## AlIn5SbAs5 in Pm
MACE-MPA-0 (machine-learned potential) results
formation energy per atom: -0.24 eV/atom

## alpha-MgO4S
SevenNet-0 (machine-learned potential) results
cell volume per atom: 12.4 Å³ per atom
experiment: volume 10.96 Å³/atom (4 K, diffraction)